{"formula": "trigonal BaTiTa2O8", "sg": "P-3m1, no. 164", "xc": "r2SCAN+rVV10", "volume per atom [A^3/atom]": 16.7}
{"formula": "rhombohedral cesium hexafluoroaurate", "sg": "R-3m, no. 166", "xc": "DFT-HSE06", "volume per atom [A^3/atom]": 19.8}
{"formula": "monoclinic CdZnSi2Sb2P2", "sg": "C2, no. 5", "xc": "SCAN+rVV10", "calculated bandgap energy [eV]": 0.61}
{"formula": "monoclinic WTlOBr4", "sg": "C2/m, no. 12", "xc": "rVV10", "ΔEf [eV/atom]": -1.19}
{"formula": "orthorhombic SZO", "sg": "Pnma, no. 62", "case": "+2.25% [010]/[100] shear strain", "xc": "DFT-r2SCAN", "remark": "without LO-TO splitting", "highest phonon wavenumber at q = 0 (without LO–TO splitting) [cm^-1]": 788}
{"formula": "monoclinic GaCl2I", "sg": "C2/m, no. 12", "case": "under 1.5 GPa", "xc": "PET-OMat-S+D3(BJ) (machine-learned potential)", "lowest zone-centre optic mode frequency (negative when imaginary) [cm^-1]": 29.09}
{"formula": "Al2TaNbSe8", "sg": "Immm", "xc": "HISS+SOC", "calculated bandgap energy [eV]": 0.00}
{"formula": "rhombohedral Mg2BeZnS4", "sg": "R3m, no. 160", "xc": "DFT-PBEsol", "c13 [GPa]": 43.50, "c33 [GPa]": 138.9, "c44 [GPa]": 16.91, "Poisson's ratio (Voigt–Reuss–Hill average)": 0.343, "longitudinal wave speed cL in a polycrystal [km/s]": 6.144, "transverse elastic wave velocity in the polycrystal [km/s]": 3.004}
{"formula": "rhombohedral LiIrBi2O6", "sg": "R3, no. 146", "case": "(11-20) in-plane biaxial strain of -1.2%", "xc": "LAK", "density of states N(E) averaged over approximately EF ± 0.2 eV [states/eV per atom]": 0.425}
{"formula": "Hf2N2S", "sg": "P-3m1", "xc": "DFT-PBEsol", "relative energy vs. the P63/mmc polymorph [meV per atom]": 17.69}
{"formula": "trigonal AlGaSi2O6", "sg": "P31m, no. 157", "xc": "PBEsol+D3(BJ)", "electron effective mass [mₑ]": 1.15}
{"formula": "rhombohedral ZnIn2SiO6", "sg": "R3, no. 146", "xc": "rMS-RPBEl", "ΔEf [eV/atom]": -1.63}
{"formula": "Cs2KRbPt2C4", "sg": "Cm", "xc": "DFT-HSE06", "calculated bandgap energy [eV]": 1.92}
{"formula": "Sr2CuO3", "sg": "Immm", "xc": "DFT-r2SCAN", "ΔEf [eV/atom]": -2.31}
{"formula": "TaPd", "sg": "P4/mmm", "xc": "DFT-PBEsol", "Debye temperature from elastic constants [K]": 317.8}
{"formula": "rhombohedral zinc(II) oxide", "sg": "R3m, no. 160", "case": "+4.5% uniaxial deformation along [0001], cell otherwise fixed", "xc": "DFT-HSE06", "calculated smallest valence-to-conduction band gap at the same k-point [eV]": 2.279, "experiment": "unstrained ZnO (wurtzite, P63mc): band gap = 3.2 eV"}
{"formula": "tetragonal Nb2Ni4Al3Ge3", "sg": "I4/mmm, no. 139", "case": "under 10 GPa", "xc": "MACE-MPA-0 (machine-learned potential)", "lowest zone-centre optic mode frequency (negative when imaginary) [cm^-1]": 87.82}
{"formula": "monoclinic Cu2HfSe3", "sg": "P2_1/m, no. 11", "xc": "PET-OMat-S (machine-learned potential)", "B0 [GPa]": 42}
{"formula": "rhombohedral LaAlO3", "sg": "R-3c", "case": "+2% uniaxial strain along [11-20], other dimensions held", "xc": "DFT-PBEsol", "E_strain [meV per atom]": 4.220, "axial stress under uniaxial loading (tensile positive) [GPa]": 6.782}
{"formula": "chalcostibite copper antimony disulfide", "sg": "Pnma, no. 62", "case": "+0.5% [001] uniaxial strain", "xc": "DD-RSH-CAM", "calculated bandgap energy [eV]": 1.71, "experiment": "unstrained CuSbS2 (Pnma): band gap = 1.5 eV (approximate)"}
{"formula": "titanite-type CaGe2O5", "sg": "C2/c, no. 15", "case": "(001) in-plane biaxial strain of -1%", "xc": "DFT-PBEsol", "lowest zone-centre optic mode frequency (negative when imaginary) [cm^-1]": 71.92, "⟨ε∞⟩": 3.880, "n_avg (long-wavelength limit, mean over directions)": 1.970}
{"formula": "rhombohedral calcium tin oxide", "sg": "R-3, no. 148", "case": "-2% [11-20] uniaxial strain", "xc": "MACE-MPA-0 (machine-learned potential)", "remark": "without LO-TO splitting", "highest phonon wavenumber at q = 0 (without LO–TO splitting) [cm^-1]": 587}
{"formula": "trigonal CsLiAg2Te2", "sg": "P-3m1, no. 164", "xc": "DFT-PBEsol", "ΔEf [eV/atom]": -0.60}
{"formula": "tetragonal SrIrCoSi2", "sg": "I-4m2, no. 119", "xc": "AM05", "ΔEf [eV/atom]": -0.72}
{"formula": "Na2LiTaS4", "sg": "P-42m", "case": "-1% uniaxial strain along [100]", "xc": "TPSSh", "calculated bandgap energy [eV]": 4.02}
{"formula": "SnHfSiGeO7", "sg": "P1", "xc": "DFT-PBEsol", "remark": "without LO-TO splitting", "highest phonon wavenumber at q = 0 (without LO–TO splitting) [cm^-1]": 918}
{"formula": "rhombohedral Hg4ZnSe2Te3", "sg": "R3m, no. 160", "case": "(11-20) in-plane biaxial strain of -2%", "xc": "Stillinger-Weber (force field)", "remark": "without LO-TO splitting", "highest phonon wavenumber at q = 0 (without LO–TO splitting) [cm^-1]": 295}
{"formula": "rhombohedral Hg3CdSe2Te2", "sg": "R3m, no. 160", "xc": "DFT-PBEsol", "volume per atom [A^3/atom]": 31.5}
{"formula": "monoclinic Co2Fe3", "sg": "C2/m, no. 12", "case": "+2.4% biaxial (001) strain at constant perpendicular cell length", "xc": "MEAM (force field)", "remark": "without LO-TO splitting", "highest phonon wavenumber at q = 0 (without LO–TO splitting) [cm^-1]": 260}
{"formula": "NbSbP2O10", "sg": "P4mm", "case": "+0.8% biaxial strain in the (001) plane", "xc": "DFT-HSE06", "calculated smallest valence-to-conduction band gap at the same k-point [eV]": 3.153}
{"formula": "rhombohedral Ga2PSb", "sg": "R3m, no. 160", "case": "(0001) in-plane biaxial strain of +1.2%", "xc": "DFT-r2SCAN", "lowest zone-centre optic mode frequency (negative when imaginary) [cm^-1]": 42.29}
{"formula": "CaFe2O4-type strontium indate", "case": "(001) in-plane biaxial strain of +0.8%", "xc": "DFT-r2SCAN", "static relative permittivity": 13.8, "experiment": "unstrained SrIn2O4 (Pnma): static permittivity = 11.2 (polycrystal, infrared reflectivity)"}